Calculated properties

PbFe2F8 (I-42m) by HSE -> calculated energy gap 4.18 eV
orthorhombic Ni₂Se₂BrCl (Pmm2, no. 25) by HSE -> calculated energy gap 0.00 eV
Sr4P2O (P21/m) by HSE -> calculated energy gap 1.03 eV
monoclinic C₁₄H₁₁NO₄ (C2/c, no. 15) by HSE -> calculated energy gap 2.89 eV
monoclinic YRb₃Cl₆ (C2/c, no. 15) by HSE -> calculated energy gap 6.41 eV
BaEuCu2Te2F2 (P4mm) by HSE -> calculated energy gap 2.09 eV
monoclinic AmSbO₄ (P2₁/c, no. 14) by HSE -> calculated energy gap 2.34 eV
orthorhombic NiCO₃ (Pnma, no. 62) by HSE -> calculated energy gap 5.04 eV
triclinic GdSeO₃F (P1̄, no. 2) by HSE -> calculated energy gap 5.73 eV
tetragonal GaIn₅F₈ (I4̄, no. 82) by HSE -> calculated energy gap 3.11 eV
PbIn2PaCl8 (P2/m) by HSE -> calculated energy gap 3.23 eV
NaCeIn2I6 (R3) by HSE -> calculated energy gap 3.26 eV
FeSn (Pmma) by HSE -> calculated energy gap 0.00 eV [experimental value: FeSn (P6/mmm): band gap 0 eV (metallic, no gap)]
monoclinic CuMn₃P₄O₁₆ (Pm, no. 6) by HSE -> calculated energy gap 0.00 eV
CsSc5S8 (C2/m) by r²SCAN -> calculated energy gap 1.87 eV
hexagonal Sc₁₀As₃Se₃ (P6̄2m, no. 189) by r²SCAN -> calculated energy gap 0.00 eV
HoB12H12 (C2/c) by HSE (remark: 4f levels left out) -> calculated energy gap 1.44 eV
triclinic AlInZnTeSe₃ (P1, no. 1) by HSE -> calculated energy gap 2.15 eV
K2Hg(SeO3)2 (R-3m) by HSE -> calculated energy gap 3.66 eV
orthorhombic Yb₂PbSe₄ (Pnma, no. 62) by r²SCAN+rVV10 -> calculated energy gap 0.00 eV
CoTiV4O12 (C2) by r²SCAN+U -> calculated energy gap 1.18 eV
CsIn2ZrCl8 (P-1) by r²SCAN+rVV10 -> calculated energy gap 0.00 eV
monoclinic Pb₃I₂O₆Cl₄ (C2/c, no. 15) by HSE -> calculated energy gap 4.39 eV
triclinic H₃TeSBr₃ (P1, no. 1) by r²SCAN+rVV10 -> calculated energy gap 1.58 eV